Computed values

1. gadolinium gold oxide (Gd$_4$Au$_2$O$_9$) (Pbcn): r2SCAN formation energy -2.61 eV atom⁻¹
2. intermetallic FeNiAl$_2$ (R$\bar{3}$m): r2SCAN formation energy -0.42 eV atom⁻¹; vs experiment: AlFe0.5Ni0.5 (alloy, Pm-3m): formation enthalpy = -89 kJ/mol (high-temperature direct synthesis calorimetry)